DFT results

We ran revPBE on monoclinic K2EuGeSe5 (space group P21/c) (remark: it relaxed far from the starting structure; in its own antiferromagnetic order) and found that its net moment is 0.00 μB per atom.

When orthorhombic CsGdZnTe3 (space group Cmcm) is calculated with optB88-vdW (remark: in its own antiferromagnetic order), the net moment is 0.00 μB per atom.

When orthorhombic BaNiF4 (barium nickel fluoride) (space group Cmc21) is calculated with revPBE+D3 (remark: in its own antiferromagnetic order), the net moment is 0.00 μB per atom.

When tetragonal Sr2CuO2Cl2 (strontium copper oxychloride) (space group I4/mmm) is calculated with HSEsol (remark: in its own antiferromagnetic order), the net moment is 0.00 μB per atom.

We ran optB88-vdW on triclinic K2Mn(SO4)2·2H2O (space group P-1) (remark: in its own antiferromagnetic order) and found that its net moment is 0.00 μB per atom.

We ran PBE+U on pyrite-type MnSe2 (space group Pa-3) (remark: in its own antiferromagnetic order) and found that its net moment is 0.00 μB per atom. In the lab, MnSe2 (P-3m1) shows a saturation moment per atom of 1.3 μB (monolayer, film, approximate, MBE-grown on GaSe-seeded GaAs).

When MgCu2-type ZrV2 is calculated with optB86b-vdW, the net moment is 0.00 μB per atom.

We ran HSEsol on C15 ZrZn2 (space group Fd-3m) and found that its net moment is 0.36 μB per atom. In the lab, it shows a saturation moment per atom of 0.05667 μB (quoted from earlier work).

When cubic CeRh3 (space group Pm-3m) is calculated with vdW-DF2, the net moment is 0.00 μB per atom.

When CuF (space group F-43m) is calculated with r2SCAN+D4, the net moment is 0.00 μB per atom.

When rhombohedral bismuth ferrite (space group R3c) is calculated with rVV10 (remark: in its own antiferromagnetic order), the net moment is 0.00 μB per atom. In the lab, BiFeO3 (perovskite) shows a saturation moment per atom of 0.01 μB (in a saturating field, 5 K, weak ferromagnetism of canted antiferromagnet, epitaxial film, SQUID magnetometry).

When rhombohedral samarium is calculated with PBEsol (remark: 4f moments left out), the net moment is 0.00 μB per atom.

We ran r2SCAN+D3 on full-Heusler Ni2TiSn and found that its net moment is 0.00 μB per atom.

We ran PBE+D3 on Heusler Ni2TiGa (space group Fm-3m) and found that its net moment is 0.00 μB per atom.

When A15 Cr3Ir is calculated with PBE (remark: in its own antiferromagnetic order), the net moment is 0.00 μB per atom.

We ran HSE06+D3 on trigonal EuZn2P2 (space group P-3m1) and found that its net moment is 1.40 μB per atom. When it is measured, the saturation moment per atom is 1.36 μB (trigonal CaAl2Si2-type, single crystal, 2 K, SQUID magnetisation isotherm).

When tetragonal LaCoGe3 (space group I4mm) is calculated with optB88-vdW, the net moment is 0.00 μB per atom.

We ran BLYP on rock salt europium selenide (space group Fm-3m) and found that its net moment is 3.50 μB per atom. When it is measured, the saturation moment per atom is 3.5 μB.

We ran B3LYP on ThSi2-type uranium disilicide and found that its net moment is 0.84 μB per atom.

We ran HSEsol on fct iron platinum and found that its net moment is 1.84 μB per atom. As measured, it has a net moment of 1.7 μB/atom.

We ran vdW-DF3-opt2 on CsGdCdSe3 (space group Cmcm) (remark: in its own antiferromagnetic order) and found that its net moment is 0.00 μB per atom.

We ran AM05 on MnV2O4 (space group Fd-3m) and found that its net moment is 0.17 μB per atom. When it is measured, the saturation moment per atom is 0.3 μB (spinel).

We ran HSE06 on MgFe2O4 (space group Imma) and found that its net moment is 0.00 μB per atom. When MgFe2O4 (spinel, Fd-3m) is measured, the saturation moment per atom is 0.157 μB (extrapolated to 0 K).

We ran HSE06+D3 on cubic niobium-tin and found that its net moment is 0.18 μB per atom.